DFT results

crystal	symmetry	system	theory	volume [Å³ per atom]	lab value
Mn2PdPt2	I4mm	-	GGA-PBE	15	-
triclinic CuLi5O4	P-1, No. 2	no spin	r²SCAN	9	-
trigonal As5Mg6Se5Zr4	P-3m1, No. 164	-	LDA	20	-
SmPdHg	P-62m	-	GGA-PBE	23	volume = 21.73 Å³/atom (diffraction)
tetragonal Co2Si2U	I4/mmm, No. 139	no spin	r²SCAN	14	-
tetragonal Cs2GeHgTe4	I-42m, No. 121	-	r2SCAN+rVV10	38	-
monoclinic ordered Rb1.5K0.5O	P2_1/m, No. 11	-	r²SCAN	23	-
orthorhombic GeIrLi	Fdd2, No. 43	-	r²SCAN	13	-